Computed values

OTl2 (space group R-3m) by HSE -> volume 24.1 Å³ per atom; vs measured: volume = 22.51 Å³/atom (diffraction)
rock-salt BaTe (space group Fm-3m) by SCAN -> volume 43.9 Å³ per atom; vs measured: volume = 42.62 Å³/atom (diffraction)
alpha-O3Sb2 by HSE -> volume 19.0 Å³ per atom; vs measured: volume = 17.34 Å³/atom (diffraction)
NbPt3 (space group P21/m) by r²SCAN -> volume 15.7 Å³ per atom; vs measured: volume = 15.35 Å³/atom (diffraction)
hcp Ru (space group P63/mmc) by revTPSS -> volume 13.4 Å³ per atom; vs measured: volume = 13.55 Å³/atom (diffraction)
Heusler NbNi2Sn by optB86b-vdW -> volume 14.6 Å³ per atom; vs measured: volume = 14.74 Å³/atom (diffraction)
Co3Sn2S2 (space group R-3m) by RPBE -> volume 16.2 Å³ per atom; vs measured: volume = 15.54 Å³/atom (diffraction)
ureyite (CrNaO6Si2) by vdW-DF-cx -> volume 10.5 Å³ per atom; vs measured: volume = 10.47 Å³/atom (diffraction)
CsCl-type CoTi by GGA-PBE -> volume 13.3 Å³ per atom
Cu2MnAl Heusler alloy (space group Fm-3m) by MACE-MPA-0 (a learned potential that was trained on PBE), at its own relaxed structure and not DFT's -> volume 13.1 Å³ per atom; vs measured: volume = 13.17 Å³/atom (diffraction)
B11Li6O22Rb5 (space group C2) by rVV10 -> volume 12.5 Å³ per atom; vs measured: volume = 12.34 Å³/atom (153 K, diffraction)
Bi4O3(BO3)2 (space group P21/c) by BLYP -> volume 14.8 Å³ per atom; vs measured: volume = 13.55 Å³/atom (diffraction)
Ba3Er2P4S16 (space group Pbcn) by optB86b-vdW -> volume 24.3 Å³ per atom; vs measured: volume = 24.56 Å³/atom (293 K, diffraction)
BaCuFS (space group P4/nmm) by r2SCAN+D4 -> volume 18.8 Å³ per atom
B2 HfRu (space group Pm-3m) by HSE -> volume 16.7 Å³ per atom; vs measured: volume = 16.77 Å³/atom (diffraction)
rock-salt CsF (space group Fm-3m) by r2SCAN+D4 -> volume 26.9 Å³ per atom; vs measured: volume = 27.11 Å³/atom (diffraction)
Mn2O4Zn (space group I41/amd) by r2SCAN+D3 -> volume 10.7 Å³ per atom; vs measured: volume = 10.80 Å³/atom (diffraction)
B1 MgO by revPBE+D3 -> volume 9.2 Å³ per atom; vs measured: volume = 9.34 Å³/atom (300 K, diffraction)
Rh3Th7 (space group P63mc) by r²SCAN -> volume 27.3 Å³ per atom; vs measured: volume = 27.40 Å³/atom (diffraction)
Cl3Ta (space group C2/m) by HSE06+D3 -> volume 22.4 Å³ per atom; vs measured: Cl3Ta (Fd-3m): volume = 41.17 Å³/atom (diffraction)
CsErSe3Zn (space group Cmcm) by HSE -> volume 30.4 Å³ per atom; vs measured: volume = 29.45 Å³/atom (153 K, diffraction)
Te3Y (space group Cmcm) by HSEsol -> volume 29.1 Å³ per atom
Al2O4Sr (space group P21) by SCAN -> volume 13.6 Å³ per atom; vs measured: volume = 13.71 Å³/atom (diffraction)
Ba3Se7Th (space group Imm2) by HSE -> volume 31.9 Å³ per atom